Simulation summary

* AlN, 2D form: DFT (PBE) hole mass (harmonic mean over directions) 1.501 m_e
* Mo2ZrTiN4 (Pmm2): DFT (PBEsol) density 7.871 g/cm³, mean distance to the nearest neighbour 2.137 Å, lattice constant a 3.049 Å, lattice constant b 4.296 Å, lattice constant c 6.235 Å, mean distance from the Mo site to its 6 nearest neighbours 2.173 Å
* hexagonal GeSb$_4$Te$_7$, (0001) biaxial strain, ε = -1%: HSE06@PBE (remark: doubtful: the step to a band edge, which was taken from another method's bands, may not hold here) theoretical band gap 0.36 eV [expt.: GeSb4Te7 (amorphous): optical gap 0.5 eV (film, optical transmission)]
* Co$_5$PdO$_8$ (R$\bar{3}$m): PBE+U largest spin moment on one atom 2.680 μB
* SiC (P6$_3$/mmc): non-SCC DFTB (tight binding) volume 11.5 Å³/atom [expt.: SiC (R3m): volume 10.36 Å³/atom (diffraction)]
* CaHgOS (P6$_3$mc): r2SCAN meta-GGA electron effective mass 0.22 m_e
* Sn$_2$SbBr (P$\bar{6}$m2): DFT (PBEsol) formation energy -0.28 eV/atom
* Pt$_7$Si$_4$ (Imm2): DFT (PBEsol) lattice constant a 3.730 Å, lattice constant b 12.01 Å, lattice constant c 7.134 Å, density 15.36 g/cm³, mean distance to the nearest neighbour 2.423 Å, shortest distance from Si to its first shell of neighbours 2.358 Å
* Ru2Nb3N5 (R-3m): DFT (PBE) lattice constant a 3.202 Å, lattice constant c 35.29 Å, density 8.761 g/cm³, mean distance to the nearest neighbour 2.153 Å
* TlAsF6 (R-3): HSE06@PBE theoretical band gap 6.21 eV
* Ag3Zn3CdSn (Pmm2), -1.6% biaxial strain in the (100) plane: DFT (PBEsol) longest distance from Sn to its first shell of neighbours 3.341 Å, strain normal to the (100) plane 3.346 %
* Ge$_2$ScGaTe$_5$ (R3m): PET-OMat-S (machine-learned potential) (remark: doubtful: it includes the strain energy of another functional's geometry) formation energy -0.42 eV/atom
* CdZn$_4$S$_5$ (R3m): Stillinger-Weber (force field) shear modulus (Hill average) 29.30 GPa, Young's modulus (Hill average) 78.27 GPa, elastic constant C11 121.8 GPa, elastic constant C12 56.12 GPa, elastic constant C13 58.27 GPa, elastic constant C33 126.6 GPa
* LaSc3N4 (I4/mmm): revPBE theoretical band gap 0.00 eV
* MnGeN2 (P3m1), +2% biaxial strain in the (0001) plane: DFT (PBE) (remark: not the ground state) theoretical band gap 0.00 eV [expt.: unstrained MnGeN2 (Pna21): band gap 2.5 eV (powder, diffuse reflectance)]
* PtGeAs (F-43m): DFT (PBE) theoretical band gap 0.00 eV
* Ir$_2$TlSn$_2$ (P$\bar{3}$m1): TPSS (remark: doubtful: it includes the strain energy of another functional's geometry) formation energy -0.01 eV/atom
* ScIn7N8 (C2/m), -3% uniaxial strain along [001], other dimensions held: DFT (PBE) theoretical smallest direct gap 0.341 eV
* TiO$_2$ (Fd$\bar{3}$m), (001) biaxial strain, ε = -1.2%: GFN1-xTB (tight binding) volume 21.0 Å³/atom [expt.: unstrained TiO2 (P42/mnm): volume 10.38 Å³/atom (diffraction)]
* AlB4N3As2 (Cm): GFN1-xTB (tight binding) (remark: doubtful: it relaxed to a cell whose proportions differ from the given one's by over 8%) electron effective mass 0.97 m_e
* CuMgAsBr, 2D form: PBEsol+SOC (remark: doubtful) work function 5.40 eV
* L12 MnNi$_3$ (Pm$\bar{3}$m), (001) biaxial strain, ε = -0.75%: DFT-LDA magnetic moment 1.22 μB/atom [expt.: unstrained MnNi3 (Cu3Au type (L1_2), Pm-3m): saturation moment per atom 1.02 μB]
* SrPbAsBr (Pmm2): PBE+D3 (remark: doubtful: the gap is so narrow that the bands may be inverted) electron effective mass 0.72 m_e
* orthorhombic tridymite (SiO$_2$) (C222$_1$), under uniaxial strain of -0.8% in the [100] direction: r2SCAN meta-GGA energy relative to the unstrained cell 0.166 meV/atom, uniaxial stress, positive in tension -0.435 GPa